Computed values

CuZn [Fd-3m, no. 227] by r²SCAN+SOC → atomic volume 12.5 Å³ per atom [measured: CuZn (Pm-3m): volume 12.77 Å³/atom (diffraction)]
La2GeI2 [R-3m, no. 166] by DFT-LDA → calculated smallest valence-to-conduction band gap at the same k-point 0.252 eV
LaKSiSe4 [P21, no. 4] by HSE → calculated largest energy gap near the Fermi level 3.142 eV, calculated occupied-unoccupied gap 3.142 eV
Al6AgIn5Ti4 [Fmmm, no. 69] by r²SCAN → formation energy -0.22 eV per atom
InAgAu, (001)-oriented film, about 9 Å thick, with Cu for the outermost Au by r²SCAN (remark: doubtful) → N(E) within ~0.2 eV of E_F 0.301 states/eV per atom
NiPtBa2 [R3m, no. 160], neutral Ni vacancy, 28-atom cell, from the pure elements by r²SCAN → defect formation energy 0.13 eV
V4Bi2GaAlO16 [P1, no. 1] by WC → calculated bandgap 1.94 eV
AlCu2Ni [I-4m2, no. 119], neutral Cu vacancy (site 1 of 2), 32-atom cell by vdW-DF → N(E) within ~0.4 eV of E_F 0.407 states/eV per atom
Fr3TeSe [P3, no. 143], neutral Fr vacancy (site 2 of 2), 30-atom cell by r²SCAN → mean outward NN displacement Δr around the defect -0.045 Å, maximum host-atom displacement 0.273 Å
Pd4Sr2PSb3 [P-4m2, no. 115], Sn-for-Sb substitution (4-fold site), 1 in 12 by r²SCAN → length of lattice vector a 4.596 Å, cell parameter along the c axis 10.53 Å, mean distance between the dopant and its 4 nearest neighbours 2.598 Å, per-atom volume change ΔV/V_0 -0.078 %
In4Cu3AgTe8 [P1, no. 1], Ni-for-Cu substitution (site 1 of 3), 1 in 6 by BEEF-vdW (remark: doubtful: the moment doesn't fit the electron count, so bands are partly filled on this k-mesh) → net spin magnetization integrated over the cell 1.145 μ_B, maximum site-projected spin moment 0.639 μ_B
Cu4Sr2AsSb3 [P-4m2, no. 115], neutral Sb-on-Cu antisite (site 2 of 3), 30-atom cell by HSE → N(E) within ~0.4 eV of E_F 0.212 states/eV per atom
Pd6CuZn2 [Fmmm], (100) surface, 4.0 Å film by HSEsol (remark: doubtful: it includes the strain energy of another functional's geometry) → E_surf 1.70 J/m²
Al3GaInSb5 [P1, no. 1], Tl-for-Al substitution (site 3 of 3), 1 in 9 by HSE (remark: doubtful: it includes the strain energy of another functional's geometry) → substitutional energy 0.82 eV
(001) NiRhY4 surface [C2/c, no. 15], 7.6 Å film by HSE → N(E) within ~0.2 eV of E_F 0.787 states/eV per atom
CaSe2O5 [C2/c, no. 15] by BEEF-vdW → calculated bandgap 3.81 eV
WTiN2 [P3m1, no. 156] by optB88-vdW (remark: doubtful: it includes the strain energy of another functional's geometry) → formation energy -0.96 eV per atom
RhPt3Sb8 [R-3], (0001) surface, 3.7 Å film by PET-OMat-S (machine-learned potential) → E_surf 0.52 J/m²
(10-11) Ni6TiGe6 surface [P6/mmm, no. 191], 11.3 Å film by r²SCAN (remark: doubtful) → WF 4.86 eV
W3P2N [R32, no. 155] by HSE → calculated bandgap 0.00 eV
Ca2Ag5Zn2 [P4/mmm] by HSE → N(E) within ~0.4 eV of E_F 0.327 states/eV per atom
TiV2N [P4/nmm], Zr substituting for Ti, 1 in 8 by HSE → N(E) within ~0.4 eV of E_F 0.543 states/eV per atom
GaCu2PtSc4 [R-3m, no. 166] by vdW-DF3-opt2 → N(E) within ~0.2 eV of E_F 0.756 states/eV per atom
Ir3ZrMg2 [P2/m, no. 10], Ti-for-Zr substitution, 1 in 8 by HSE → N(E) within ~0.4 eV of E_F 0.244 states/eV per atom